Simulation summary

formula; space group; case; functional; remark; vacuum work function [eV]; experimental value
NiAs-type PtSb; P63/mmc; (10-10) surface, 7.3 Å film; WC; -; 4.59; -
CrMnAs2; -; (010) slab, approximately 12 Å thick, indexed in the ordered unit cell, with V on the outermost Cr sites; r²SCAN; doubtful; 3.92; -
rhombohedral ordered AlP0.5As0.5; R-3m, No. 166; (11-20) surface, 16.4 Å thick layer; LDA; -; 4.89; -
orthorhombic indium monoselenide; Pnnm, No. 58; (010) surface, 22.1 Å thick layer; WC; -; 4.28; InSe (R3m): work function = 4.5 eV ((001) face, XPS secondary-electron cutoff)
rock salt hafnium nitride; Fm-3m, No. 225; (001) surface, 11.3 Å thick layer; PBEsol; -; 2.31; HfN (Fm-3m): work function = 3.7 eV
AgCu2Sn; Cmcm; (001) surface, 6.6 Å film; PBEsol; -; 4.60; -
monoclinic Fe3Ni2; C2/m, No. 12; (001) surface, 16.5 Å thick layer; PBE; -; 4.60; -
trigonal palladium ditelluride; P-3m1, No. 164; (10-10) surface, 17.7 Å thick layer; RPBE; -; 4.62; -
B2 YAu; -; (110) surface, 7.6 Å thick layer; PBE; -; 3.28; -
orthorhombic TiNbMo2; Imm2, No. 44; (010) surface, 6.6 Å thick layer; r2SCAN+rVV10; -; 4.67; -
orthorhombic CuIn4; Ccce, No. 68; (110) surface, 10.9 Å thick layer; LDA; -; 4.33; -
hexagonal MnCo; P-6m2, No. 187; (11-20) surface, 6.1 Å thick layer; r²SCAN; doubtful; 4.44; -
orthorhombic BeNi3Al2; Cmmm, No. 65; (010) surface, 6.0 Å thick layer; PW91; -; 4.49; -
TiMoSi4; F222; (110) surface, 8.2 Å film; PBEsol; -; 4.13; -
TaWMo; -; (100) slab, thickness t ≈ 8 Å (ordered-cell indices); WC; -; 4.14; -
monoclinic TiMo3Te8; Pm, No. 6; 2D sheet, 2-layer-thick film; LDA; doubtful; 5.10; -
orthorhombic ScPdZn; Cmcm, No. 63; (100) surface, 6.4 Å thick layer; r²SCAN; -; 3.92; -
orthorhombic TiIrSi2; Pmc21, No. 26; (010) surface, 4.7 Å thick layer; r²SCAN; -; 4.89; -
α-hafnium; -; (10-10) surface, 8.2 Å thick layer; PBEsol; -; 3.93; Hf (P63/mmc): work function = 3.6 eV (thermionic)
monoclinic HfTiS2Se2; P2/m, No. 10; 2D sheet, 2-layer-thick film; PBE+D3(BJ); -; 5.46; -
hexagonal ordered Ta0.5Nb0.5P; P-6m2, No. 187; (11-20) surface, 5.0 Å thick layer; PBE; -; 4.39; -
MoP; P63/mmc; (11-20) surface, 6.4 Å film; PBEsol; -; 4.61; -
Mg2ZnO3; -; (10-10) slab, approximately 10 Å thick, {211} in cubic notation, with cadmium replacing the outermost magnesium; PBEsol; -; 5.23; -
tetragonal Fe5PtNi4; P4/mmm, No. 123; (110) surface, 5.4 Å thick layer; PBEsol; -; 4.88; -